We ran HSE06 with spin-orbit coupling on CsTl2NbS4 (I-42m) and found that its calculated bandgap energy is 2.98 eV.
When Ag2CdSeSiTe3 (Cm) is calculated with r²SCAN+rVV10, the mass density is 5.77 g/cm3, the energy above the convex hull of competing phases is 41 meV atom⁻¹ and the cohesion energy is 3.07 eV/atom.
When CaY2O4 (Fd-3m) is calculated with r²SCAN+rVV10, the net magnetic moment μ is 0.00 μB per atom.
We ran DFT-r2SCAN on the (131) surface of Ni5InAl2 (Cmmm) (no spin) and found that its γ_surf is 1.84 J m⁻².
We ran r²SCANh on Bi3InO6 (R-3) and found that its calculated bandgap energy is 3.41 eV.
When CdCr4MnS8 (F-43m) is calculated with DFT-HSE06, the calculated direct band gap is 2.05 eV.
We ran DFT-r2SCAN on La5CuPb3 (P63/mcm) and found that its bulk modulus B is 49 GPa.
When Ag2CdS2 (P21/c) is calculated with r²SCAN+rVV10, the mass density is 6.44 g/cm3, the energy above the convex hull of competing phases is 86 meV atom⁻¹ and the cohesion energy is 3.06 eV/atom.
When B2H2K2O18P4Y2 (P-1) is calculated with DFT-r2SCAN, the cell volume per atom is 12.8 Å³ per atom.
When a neutral Sc vacancy in ScPt2In2 (Pmmn) is calculated with DFT-r2SCAN, the vacancy-induced change in total magnetic moment is 0.00 μ_B.
When a neutral Pt monovacancy in IrPt7 (Fm-3m) is calculated with r²SCAN with the RPA's correction, the V_Pt formation energy (RPA-corrected) is 0.69 eV.
When vanadium replacing Si in Ag2Se3Si (Cmc21) is calculated with r²SCAN+rVV10, against HSE06's band edges, the acceptor level above the VBM is 1.00 eV and the distance of the deepest charge transition level from the closer band edge is 0.49 eV.
When TbSnO3Cl (C2/m) is calculated with DFT-HSE06, the mass density is 6.11 g/cm3 and the energy above the convex hull of competing phases is 29 meV atom⁻¹.
When Be35IrO36 (P3m1) is calculated with DFT-r2SCAN, the elastic shear modulus is 151 GPa and the elastic modulus (E) is 368 GPa.
When Pt3Sc2Sr (Pnma) is calculated with DFT-r2SCAN, the mass density is 10.16 g/cm3, the energy above the convex hull of competing phases is 110 meV atom⁻¹, the cohesion energy is 5.55 eV/atom and the DOS at E_F is 0.55 per eV per atom.
We ran DFT-r2SCAN on Ba3Dy2O6 (I4/mmm) and found that its mass density is 6.74 g/cm3 and its energy above the convex hull of competing phases is 44 meV atom⁻¹.
We ran B3LYP on Ba8Bi8In8O48PtSr7 (P1) and found that its mass density is 7.22 g/cm3 and its energy above the convex hull of competing phases is 43 meV atom⁻¹.
When Hf24MnGe15 (Imm2) is calculated with DFT-r2SCAN, the bulk modulus B is 140 GPa.
We ran DFT-r2SCAN on Mo2CoB2 (Immm) and found that its E_f is -0.46 eV/atom.
When BaSrCaPd3O6 (Fmmm) (no spin) is calculated with DFT-r2SCAN, the E_f is -1.89 eV/atom.
When F2Y (I4/mmm) is calculated with DFT-r2SCAN (remark: the magnetic order is undecided), the net magnetic moment μ is 0.26 μB per atom.
When PrZrN2 (R-3m) is calculated with DFT-r2SCAN (remark: 4f moments left out), the net magnetic moment μ is 0.00 μB per atom.
When YCu4Zn2 (I4/mmm) is calculated with DFT-PBEsol, the E_f is -0.23 eV/atom.
When a (101)-oriented surface of Pd4Si2Y (Pnma) is calculated with DFT-r2SCAN, the γ_surf is 1.30 J m⁻².
We ran r²SCAN+rVV10 on Ca5ZnO6 (C2/m) and found that its bulk modulus B is 127 GPa.
We ran DFT-HSE06 on Rb2S3 (Cmc21) and found that its calculated direct band gap is 2.46 eV and its calculated band gap including spin-orbit coupling is 2.39 eV.
We ran DFT-r2SCAN on CdPd (P4/mmm) and found that its cell volume per atom is 16.9 Å³ per atom. In the lab, it shows a volume of 16.64 Å³/atom (diffraction).
We ran DFT-r2SCAN on a (10-10)-oriented surface of CSiTi2 MAX phase and found that its vacuum work function is 4.11 eV.
We ran G0W0@r²SCAN (with r²SCAN's spin-orbit coupling added) on Cd4SSe3 (Pmn21) and found that its calculated minimum direct band gap (G0W0+SOC) is 1.85 eV and its smallest vertical gap minus band gap by single-shot GW including spin-orbit effects is 0.00 eV.
When a (01-18)-oriented surface of KTe3V2 (R-3m) is calculated with r²SCAN+rVV10, the vacuum work function is 4.15 eV.
When Y3GaO (Pnma) is calculated with r²SCAN+rVV10, the calculated bandgap energy is 0.00 eV.
When As2NiRb2 (Cmcm) is calculated with DFT-HSE06, the calculated bandgap energy is 1.55 eV.